First-principles data

Formula & Symmetry & System & Functional & Remark & Result & experimental value \\
\hline
Ni$_{3}$Zn$_{3}$Si & R$\bar{3}$m & at the lattice parameters of Ni$_{3}$Zn$_{3}$Ga & r2SCAN+rVV10 & - & highest spin moment of any atom 0.000 μB & - \\
Mg$_{3}$Mn$_{3}$Se$_{4}$Te$_{2}$ & P3m1 & - & HSE06 hybrid DFT & not the ground state & highest spin moment of any atom 4.602 μB & - \\
VGaF$_{6}$ & R$\bar{3}$ & - & MS2 & - & highest spin moment of any atom 1.817 μB & - \\
FeO & Cmc21 & on the lattice of MnO & HSE12s & doubtful: it relaxed to a cell whose proportions differ from the given one's by over 8% & highest spin moment of any atom 3.535 μB & FeO (Fm-3m): ordered moment = 4.03 μB (for Fe, for the composition Fe₀.₉₉O, at 8 K, by neutron diffraction, on a powder) \\
FeAuF$_{6}$ & R$\bar{3}$ & (10$\bar{1}$0) biaxial strain, ε = -1.6% & N12-SX & - & highest spin moment of any atom 4.154 μB & - \\
AgMn2InTe4 & I-42m & +1.5% biaxial strain in the (001) plane & r2SCAN meta-GGA & - & highest spin moment of any atom 4.467 μB; energy relative to the unstrained structure 1.703 meV/atom; average in-plane stress (σ$_{xx}$ + σ$_{yy}$)/2 (tensile > 0) 0.555 GPa & - \\
CmPd$_{2}$ & Fd$\bar{3}$m & - & DFT (PBEsol) & not the ground state & highest spin moment of any atom 6.716 μB; Poisson's ratio (Voigt–Reuss–Hill average) 0.342; polycrystalline longitudinal sound velocity 3.818 km s⁻¹; isotropic aggregate V$_{S}$ 1.872 km s⁻¹; Debye temperature Θ$_{D}$ from the average sound velocity 237.2 K & - \\
Sr$_{2}$MnO$_{2}$F$_{2}$ & I4/mmm & - & MS-B86bl & not the ground state & highest spin moment of any atom 2.804 μB & - \\
NaMoTl$_{2}$F$_{6}$ & Fm$\bar{3}$m & - & MVS & - & highest spin moment of any atom 2.590 μB & - \\
CoO2 & R-3m & - & HSE06+D3(BJ) & - & highest spin moment of any atom 1.085 μB & - \\
layered LiCrO$_{2}$ & R$\bar{3}$m & - & SOGGA11 & - & highest spin moment of any atom 2.785 μB & ordered moment = 2.68 μB (for Cr, give or take 0.13) \\
Ba2CrNbS5O & I4mm & - & HSE06 hybrid DFT & not the ground state; doubtful: it relaxed to a cell whose proportions differ from the given one's by over 8% & highest spin moment of any atom 2.790 μB; Ba$_{2}$CrNbO$_{6}$–Ba$_{2}$CrNbS$_{6}$ mixing energy (Fm$\bar{3}$m endmembers as reference) 28.95 meV/atom & - \\